WC gives ordered Ba₀.₅Sr₀.₅ in Cmmm a formation energy per atom of -0.03 eV per atom.

SevenNet-l3i5 (machine-learned potential) predicts that Mo2NbIr in P42/mmc has a lowest zone-center optical phonon frequency (negative if imaginary) of 87.86 cm^-1.

HISS gives BiCuSr in I4₁md a mean atomic volume of 28.3 Å³/atom.

DFT (r2SCAN) gives MgSrS₂O₈ in R3̄ ((0001) in-plane biaxial strain of -1.5%) a mean atomic volume of 11.6 Å³/atom.

rVV10 predicts that SnCl₃Br in Pmn2₁ (remark: without LO-TO splitting) has a maximum zone-center phonon frequency (no LO-TO splitting) of 357 cm^-1.

GFN1-xTB (tight binding) predicts that InGa3Al2P4As2 in Cm has a mean atomic volume of 22.8 Å³/atom.

DFT (r2SCAN) predicts that stannite ZnCu₂SiS₄ in I4̄2m has a mean atomic volume of 17.9 Å³/atom. Experimentally, ZnCu2SiS4 (Pmn21) has a volume of 18.26 Å³/atom (296 K, diffraction).

AK13 gives Al3PAs2 in P63mc an average high-frequency dielectric constant of 7.024 and an orientationally averaged refractive index in the long-wavelength limit of 2.650.